First-principles data

N12 gives CaF6Mn (R-3m, #166) (on the lattice of SrMnF6) (remark: without LO-TO splitting) a highest optical phonon frequency at Γ of 606 1/cm.
HSE06 hybrid DFT predicts that CNbZr2 (Cmcm, #63) (+2% biaxial strain in the (010) plane) (remark: without LO-TO splitting) has a highest optical phonon frequency at Γ of 490 1/cm.
DFT (PBEsol) predicts that gamma′-Co3Ti (+2.4% biaxial strain in the (110) plane, other dimensions held) (remark: without LO-TO splitting) has a highest optical phonon frequency at Γ of 275 1/cm.
DFT (PBEsol) predicts that Al2InMg3Y6 (Immm, #71) (+3% shear strain between [010] and [001]) (remark: without LO-TO splitting) has a highest optical phonon frequency at Γ of 253 1/cm.
As measured, CdS (F-43m) has a highest zone-centre phonon of 246 cm⁻¹ (film, 4.1 nm, 100 K, in situ resonant Raman). DFT (PBEsol) gives wurtzite CdS (P6_3mc, #186) (remark: without LO-TO splitting) a highest optical phonon frequency at Γ of 295 1/cm.
DFT (PBEsol) gives SiTiZn2 (P4/mmm, #123) (+2% biaxial strain in the (001) plane, other dimensions held) (remark: without LO-TO splitting) a highest optical phonon frequency at Γ of 307 1/cm.
PET-OMat-S (machine-learned potential) gives MnTi2V3 (R-3m, #166) (remark: without LO-TO splitting) a highest optical phonon frequency at Γ of 377 1/cm.
CHGNet 0.3.0 (machine-learned potential) gives antiperovskite CNi3Zn (+1.6% biaxial strain in the (001) plane, other dimensions held) (remark: without LO-TO splitting) a highest optical phonon frequency at Γ of 365 1/cm.
DFT (PBEsol) predicts that Ag2B2S2SeTe (C2, #5) (+2.4% biaxial strain in the (001) plane) (remark: without LO-TO splitting) has a highest optical phonon frequency at Γ of 639 1/cm.
HSE06 hybrid DFT predicts that HgMgS5Zn3 (R3m, #160) (remark: without LO-TO splitting) has a highest optical phonon frequency at Γ of 390 1/cm.
DFT (PBEsol) gives antiperovskite OSnSr3 (-1.6% uniaxial strain along [001]) (remark: without LO-TO splitting) a highest optical phonon frequency at Γ of 276 1/cm.
MACE-MPA-0 (machine-learned potential) gives Al4P3ScSe3 (Pmm2, #25) (remark: without LO-TO splitting) a highest optical phonon frequency at Γ of 405 1/cm.
PET-OMat-S (machine-learned potential) gives ZrNb2Si2C5 (R3m) (remark: without LO-TO splitting) a highest optical phonon frequency at Γ of 797 1/cm.
SevenNet-0 (machine-learned potential) gives Ag2NaNbSe4 (I-42m, #121) (on the lattice of K2NaNbSe4) (remark: without LO-TO splitting) a highest optical phonon frequency at Γ of 299 1/cm.
Stillinger-Weber (force field) predicts that Hg2Zn2S3Se (R3m) (remark: without LO-TO splitting) has a highest optical phonon frequency at Γ of 428 1/cm.
MACE-MPA-0 (machine-learned potential) gives Ag2Ru5 (I4/mmm, #139) (on the lattice of Ag2Cu5) (remark: without LO-TO splitting) a highest optical phonon frequency at Γ of 264 1/cm.